formula & symmetry & system & measured & functional & remark & result \\
\hline
(111)-oriented L12 VPd$_{3}$ surface & - & 4.4 Å film & - & BEEF-vdW & doubtful: it includes the strain energy of another functional's geometry & surface energy per unit area 1.43 J/m2 \\
BaRhTeO6 & P312 & (11-20) surface, 10.5 Å film & - & WC & - & net spin moment 0.00 μB per atom \\
Ba5Cr5O14 & P-3m1 & - & a = 5.732, c = 11.918 Å (5-layer polytype, 280 K, neutron powder diffraction) & r2SCAN & not the ground state & lattice parameter along the a axis 5.734 Å; c-axis length 11.96 Å \\
Ga$_{5}$Al$_{2}$P$_{5}$As$_{2}$ & Cm & neutral gallium-site vacancy (V$_{Ga}$) (site 5 of 5), 28-atom cell, from the pure elements & - & SCAN+rVV10 & doubtful: it includes the strain energy of another functional's geometry & E$_{form}$ 4.74 eV \\
(110)-oriented LiInF$_{3}$ surface & P$\bar{1}$ & 8.8 Å film & - & HSE06 & doubtful: it includes the strain energy of another functional's geometry & surface energy per unit area 0.96 J/m2 \\
Ba$_{2}$HfS$_{2}$Se$_{2}$ & I4/mmm & - & - & PBEsol & doubtful & direction-averaged hole mass m$_{h}$ (harmonic mean) 0.537 m_0 \\
(001)-oriented Bi$_{2}$SO$_{6}$ surface & C2/c & 3.9 Å film & - & HISS & - & ionization potential 7.63 eV \\
Ga$_{9}$NAs$_{8}$ & P31m & neutral arsenic self-interstitial (As$_{i}$), 36-atom cell & - & optPBE-vdW & doubtful: the moment doesn't fit the electron count, so bands are partly filled on this k-mesh & total spin moment per cell 0.876 Bohr magnetons; maximum local spin moment 0.257 Bohr magnetons \\
(110)-oriented Ti$_{4}$MoCo$_{3}$ surface & P4/mmm & 8.5 Å film & - & HSE06 & doubtful: it includes the strain energy of another functional's geometry & surface energy per unit area 2.06 J/m2 \\
TaCr2 & Fd-3m & Zr substituting for Cr, 1 in 16 & - & LDA & - & density of states within about 0.4 eV of the Fermi energy 1.001 states/eV per atom \\
CaAuAl2 & Cmcm & (001) surface, 7.0 Å film & - & r2SCAN & - & surface energy per unit area 1.32 J/m2 \\
(110)-oriented RaSrCdSb$_{2}$ surface & Cmc2$_{1}$ & 9.4 Å film & - & HISS & doubtful: it includes the strain energy of another functional's geometry & surface energy per unit area 0.69 J/m2 \\